DFT results

| Formula | Space group | System | expt. | Functional | Remark | Result |
|---|---|---|---|---|---|---|
| Ga$_{2}$ZnZr$_{2}$ (310) surface | P4/mbm | - | - | r2SCAN | - | surface energy 1.63 J m⁻² |
| InZr | P4/mmm | - | - | r²SCAN+rVV10 | - | ΔE$_{f}$ -0.45 eV atom⁻¹ |
| CoCr$_{4}$NiS$_{8}$ | F$\bar{4}$3m | - | - | r2SCAN | - | B$_{0}$ 91 GPa |
| Pb16MnZr15O48 | P1 | - | - | r2SCAN | the magnetic order is undecided | site magnetic moment (max.) 2.49 μB; net magnetization 0.03 T; energy by which FM order is favored over the best competing order 0.0 meV per magnetic atom |
| ErCu4Ag | F-43m | - | - | r²SCAN+rVV10 | 4f moments left out | magnetic moment per atom 0.00 μ_B/atom |
| Ca$_{2}$NiO$_{6}$Te (011) surface | P2$_{1}$/c | - | - | r²SCAN+U+rVV10 | about 1.0 eV more on a face of like energy | semilocal EA 2.23 eV; semilocal IP 5.52 eV |
| cubic AuBiCa | - | compare: mixture | volume = 26.80 Å³/atom (diffraction) | RPBE | - | RPBE equilibrium volume 29.31 Å3/atom; ΔE$_{f}$ (RPBE) -0.714 eV atom⁻¹ |
| Cu7Ge | P-6m2 | (10-10) surface | - | RPBE | on the Cu side of (10−10), next to Cu | dissociation barrier of adsorbed O$_{2}$ (RPBE) 0.07 eV; E$_{ads}$(dissociated O$_{2}$, adjacent fragments, RPBE) -2.80 eV |
| stannite-type Cu$_{2}$SiTe$_{4}$Zn | - | - | band gap = 1.47 eV (stannite, 300 K, direct), band gap = 1.47 eV (tetragonal), density = 5.77 g/cm³ (stannite, 300 K, X-ray) | HSEsol | - | computed E$_{g}$ (direct) 1.18 eV; computed E$_{g}$ (with SOC) 0.85 eV; mass density 5.85 g/cm³; energy relative to competing phases -8 meV per atom |
| CoFe$_{6}$Ge | R$\bar{3}$m | - | - | r2SCAN | - | B$_{0}$ 169 GPa |
| In$_{2}$OSc$_{4}$ | I4/mmm | - | - | r²SCAN+rVV10 | - | volume per atom 20.2 Å3/atom |
| Ge$_{3}$SrZn$_{4}$ (102) surface | P4/mmm | - | - | r2SCAN | - | work function 4.05 eV |